Calculations on the Sr-V-Pb compound SrVPb2 (I4/mmm, #139) with DFT-PBE yield a DOS near EF (about ±0.2 eV) of 0.930 states/eV per atom.
With DFT-PBEsol, we obtain for CMo2N2Ta (Cm, #8) (-0.8% isotropic strain within the (100) plane) a DOS near EF (about ±0.2 eV) of 0.291 states/eV per atom, an E(ε) − E(0) of 3.320 meV atom⁻¹ and an average in-plane stress (tensile positive) of -6.299 GPa.
Calculations on hafnium osmium silicide (HfOsSi) (P-62m, #189) ([11-20] axis strained uniaxially by +1.2%) with DFT-PBEsol (remark: doubtful: the average over energy may be far from the value at the Fermi level itself, and can even change the other way) yield a DOS near EF (about ±0.2 eV) of 0.438 states/eV per atom.
With DFT-PBE, we obtain for the Gd-Pt-Hg-Cd compound GdPtHgCd (F-43m, #216) ([111] axis strained uniaxially by +2.4%) a DOS near EF (about ±0.2 eV) of 0.612 states/eV per atom, a mean Fermi velocity ⟨vF⟩ of 6.368 10⁵ m/s, a spin polarisation of the electronic states near the Fermi level of -3.72 %, a largest local spin magnetic moment μ_spin of 6.968 Bohr magnetons, an E(ε) − E(0) of 1.498 meV atom⁻¹ and a σ (uniaxial, tension positive) of 0.859 GPa.
Calculations on NiAs-type nickel bismuthide with DFT-PBEsol yield a DOS near EF (about ±0.2 eV) of 0.631 states/eV per atom and a mean Fermi velocity ⟨vF⟩ of 6.274 10⁵ m/s.
With DFT-r2SCAN, we obtain for VWSi4 (Cmmm) (+0.5% uniaxial strain along [100]) a DOS near EF (about ±0.2 eV) of 0.306 states/eV per atom, an E(ε) − E(0) of 0.433 meV atom⁻¹ and a σ (uniaxial, tension positive) of 2.183 GPa.
Calculations on GeN2Si (P-6m2, #187) with r²SCAN+rVV10 yield a DOS near EF (about ±0.2 eV) of 0.447 states/eV per atom and a mean Fermi velocity ⟨vF⟩ of 5.141 10⁵ m/s.
Calculations on magnesium iron oxide (MgFeO2) (P4/mmm, #123) with DFT-r2SCAN yield a DOS near EF (about ±0.2 eV) of 0.281 states/eV per atom, a mean Fermi velocity ⟨vF⟩ of 4.627 10⁵ m/s, a spin polarisation of the electronic states near the Fermi level of -60.11 % and a largest local spin magnetic moment μ_spin of 3.163 Bohr magnetons.
With PW91, we obtain for B31 nickel monosilicide (+2.4% strain along the [001] axis, no transverse cell relaxation) a DOS near EF (about ±0.2 eV) of 0.313 states/eV per atom, an E(ε) − E(0) of 5.120 meV atom⁻¹ and a σ (uniaxial, tension positive) of 5.145 GPa.
Calculations on the Co-Fe-Ni compound CoFe2Ni (P4/mmm, #123) with BLYP yield a DOS near EF (about ±0.2 eV) of 0.980 states/eV per atom, a spin polarisation of the electronic states near the Fermi level of -68.47 % and a largest local spin magnetic moment μ_spin of 2.637 Bohr magnetons.
With DFT-PBE, we obtain for the Mo-Ag compound MoAg (Cmmm, #65) ([100] axis strained uniaxially by +1.2%) a DOS near EF (about ±0.2 eV) of 0.695 states/eV per atom, a mean Fermi velocity ⟨vF⟩ of 5.644 10⁵ m/s, an E(ε) − E(0) of 0.346 meV atom⁻¹ and a σ (uniaxial, tension positive) of 0.395 GPa.
Calculations on AuAsSSe (Amm2) (at 1 GPa) with DFT-PBEsol yield a DOS near EF (about ±0.2 eV) of 0.198 states/eV per atom and a mean Fermi velocity ⟨vF⟩ of 5.981 10⁵ m/s.
With DFT-PBE, we obtain for FHSn2 (P-4m2, #115) (at 6 gigapascals) a DOS near EF (about ±0.2 eV) of 0.325 states/eV per atom and a mean Fermi velocity ⟨vF⟩ of 7.496 10⁵ m/s.
With DFT-r2SCAN, we obtain for the Pt-Ni-Al compound PtNi3Al4 (P4/mmm, #123) ([110] axis strained uniaxially by -4.5%) a DOS near EF (about ±0.2 eV) of 0.414 states/eV per atom.
Calculations on the Hf-Mg compound HfMg (Cmcm, #63) with DFT-PBE yield a DOS near EF (about ±0.2 eV) of 1.124 states/eV per atom and a mean Fermi velocity ⟨vF⟩ of 2.688 10⁵ m/s.
With DFT-PBE, we obtain for hafnium titanium iridium silicide (HfTi2IrSi4) (Pm, #6) a DOS near EF (about ±0.2 eV) of 0.492 states/eV per atom.
With rev-vdW-DF2, we obtain for FePTe3 (C2/m) a DOS near EF (about ±0.2 eV) of 0.493 states/eV per atom.
With DFT-PBE, we obtain for Ge3PbSi2 (P3m1, #156) a DOS near EF (about ±0.2 eV) of 0.147 states/eV per atom.
With DFT-PBE, we obtain for TaNbC2 (R-3m) a DOS near EF (about ±0.2 eV) of 0.344 states/eV per atom and a mean Fermi velocity ⟨vF⟩ of 7.322 10⁵ m/s.
Calculations on silver antimonide (Ag3Sb) (Pmm2, #25) (+1.5% equibiaxial strain in (001), other strain components zero) with DFT-r2SCAN yield a DOS near EF (about ±0.2 eV) of 0.300 states/eV per atom, a mean Fermi velocity ⟨vF⟩ of 9.117 10⁵ m/s, an E(ε) − E(0) of 4.834 meV atom⁻¹ and an average in-plane stress (tensile positive) of 2.501 GPa.
With WC, we obtain for CuAl7 (Pmmm) a DOS near EF (about ±0.2 eV) of 0.392 states/eV per atom.
With DFT-PBEsol, we obtain for Co3Ge2SiTi3 (P-6, #174) (+2% isotropic strain within the (0001) plane) a DOS near EF (about ±0.2 eV) of 0.926 states/eV per atom, an E(ε) − E(0) of 8.547 meV atom⁻¹ and an average in-plane stress (tensile positive) of 4.782 GPa.
Calculations on the Au-Cu-In compound AuCu3In4 (P3m1, #156) with vdW-DF-C09 yield a DOS near EF (about ±0.2 eV) of 0.346 states/eV per atom.
With PBE+D3(BJ), we obtain for LaZrBr2 (R3m) (+0.5% biaxial strain in the (0001) plane) (remark: doubtful: the average over energy may be far from the value at the Fermi level itself, and can even change the other way) a DOS near EF (about ±0.2 eV) of 1.134 states/eV per atom.
Calculations on titanium aluminum carbide (Ti3AlC) (Pm-3m, #221) with rVV10 yield a DOS near EF (about ±0.2 eV) of 0.606 states/eV per atom.
Calculations on B2 cobalt aluminide with DFT-PBE yield a DOS near EF (about ±0.2 eV) of 0.398 states/eV per atom.
Calculations on C5Nb2Si3 (R3m, #160) ([0001] axis strained uniaxially by -1%) with DFT-PBE yield a DOS near EF (about ±0.2 eV) of 0.357 states/eV per atom.
Calculations on NiAs-type CrTe (P63/mmc) with DFT-PBEsol (remark: not the ground state) yield a DOS near EF (about ±0.2 eV) of 1.248 states/eV per atom and a largest local spin magnetic moment μ_spin of 3.325 Bohr magnetons. Experiment gives it an ordered moment of 2.45 μB (NiAs type, for Cr).
Calculations on TiPdTe4 (P-3m1) with rev-vdW-DF2 yield a DOS near EF (about ±0.2 eV) of 0.523 states/eV per atom, a direction-averaged Drude plasma frequency of 2.582 eV, an ab-plane unscreened plasma frequency of 2.889 eV, a bare c-axis plasma frequency ωp,c of 1.818 eV, a direction-averaged ρλ of 31.17 10⁻¹⁶ Ω m² and a resistivity–mean free path product in the basal plane of 25.05 10⁻¹⁶ Ω m².
With DFT-PBEsol, we obtain for yttrium aluminum germanide (YAl2Ge2) (P-3m1, #164) a DOS near EF (about ±0.2 eV) of 0.307 states/eV per atom, a direction-averaged Drude plasma frequency of 4.743 eV, an ab-plane unscreened plasma frequency of 5.655 eV, a bare c-axis plasma frequency ωp,c of 1.880 eV, a direction-averaged ρλ of 17.83 10⁻¹⁶ Ω m² and a resistivity–mean free path product in the basal plane of 12.73 10⁻¹⁶ Ω m².
Calculations on FeCl2 (R-3m) (+1.5% biaxial strain in the (0001) plane, other dimensions held) with vdW-DF2 yield a DOS near EF (about ±0.2 eV) of 1.183 states/eV per atom, a mean Fermi velocity ⟨vF⟩ of 0.974 10⁵ m/s, a spin polarisation of the electronic states near the Fermi level of -100 % and a largest local spin magnetic moment μ_spin of 3.573 Bohr magnetons. In the lab, unstrained FeCl2 (R-3m) shows an ordered moment of 4.5 μB (for Fe, neutron diffraction).
Calculations on the Ti-Ta-Nb-Ru compound Ti2TaNbRu4 (P4/mmm, #123) (+2% strain along the [110] axis, no transverse cell relaxation) with r²SCAN+rVV10 (remark: doubtful) yield a DOS near EF (about ±0.2 eV) of 0.798 states/eV per atom.